compound, symmetry, system, functional, remark, result, experiment
triclinic In₅GaAl₂O₁₂, P1, "+3% biaxial strain in (100), no Poisson relaxation", r²SCAN, without LO-TO splitting, highest optical phonon frequency at Γ 669 cm⁻¹, -
monoclinic AlGa₃CO₄, Cc, -, PBEsol, -, ΔH_f -1.60 eV per atom, -
trigonal GaAl₂N₃, P3m1, "uniaxially strained by -3% along [0001], zero transverse strain", HSE06+BSE, -, n at 589 nm including e–h interaction 2.273, "GaAl2N3 (alloy, P63mc): refractive index 2.211 (film, along c, prism coupling at 632.8 nm)"
rhombohedral ordered CdS₀.₄Se₀.₆, R3m, -, M08-HX, -, "calculated direct gap E_g,dir 3.798 eV", -